First-principles data

Q: What does DFT (PBEsol) give for rock salt silver(I) chloride (biaxial ε∥ = +2.4%, (111) plane) (remark: without LO-TO splitting)?
A: The top optical phonon is 120 cm-1.
As measured, unstrained AgCl (Fm-3m) has a highest zone-centre phonon of 119 cm⁻¹ (25 K, far-infrared reflection).

Q: What does GFN1-xTB (tight binding) give for trigonal ordered AlAs₀.₇₅Sb₀.₂₅ [No. 156] (remark: without LO-TO splitting)?
A: The top optical phonon is 404 cm-1.

Task: estimate the PET-OMat-S (machine-learned potential) result for L12 Cu₃Ag (biaxial ε∥ = -1%, (001) plane) (remark: without LO-TO splitting).
Answer: top optical phonon 221 cm-1

Q: What does SevenNet-l3i5 (machine-learned potential) give for hexagonal-diamond Ge [P63/mmc] (+2.4% biaxial strain in the (0001) plane) (remark: without LO-TO splitting)?
A: The top optical phonon is 215 cm-1.
In experiments on unstrained Ge (4-layer polytype, P63/mmc), the highest zone-centre phonon is 299 cm⁻¹ (powder, Raman).

Q: What does CHGNet 0.3.0 (machine-learned potential) give for tetragonal ordered ZnSe₀.₅S₀.₅ [No. 115] (biaxial ε∥ = -1%, (001) plane) (remark: without LO-TO splitting)?
A: The top optical phonon is 255 cm-1.

Q: What does vdW-DF-cx give for trigonal PbAlSiH [No. 156] (remark: without LO-TO splitting)?
A: The top optical phonon is 1302 cm-1.

Task: estimate the rigid-ion Morse (force field) result for tetragonal ordered Mg₀.₄Zn₀.₆O [No. 119] (remark: without LO-TO splitting).
Answer: top optical phonon 682 cm-1

Task: estimate the SevenNet-0 (machine-learned potential) result for tetragonal ZrVNiSi₂ [No. 119] (remark: without LO-TO splitting).
Answer: top optical phonon 477 cm-1

Task: estimate the PET-OMat-S (machine-learned potential) result for rhombohedral ordered Mg₀.₃₇₅Hg₀.₆₂₅Se₀.₂₅Te₀.₇₅ [No. 160] (remark: without LO-TO splitting).
Answer: top optical phonon 254 cm-1

Task: estimate the MACE-MPA-0 (machine-learned potential) result for Fe3PtNi8 [Pmmm] (remark: without LO-TO splitting).
Answer: top optical phonon 264 cm-1

Task: estimate the r2SCAN meta-GGA result for tetragonal Al₂CoCu [No. 123] (ε_[110] = +2.4%, uniaxial) (remark: without LO-TO splitting).
Answer: top optical phonon 374 cm-1

Task: estimate the DFT (PBEsol) result for trigonal Mg₃Zn₂CdS₃Se₃ [No. 157] (remark: without LO-TO splitting).
Answer: top optical phonon 342 cm-1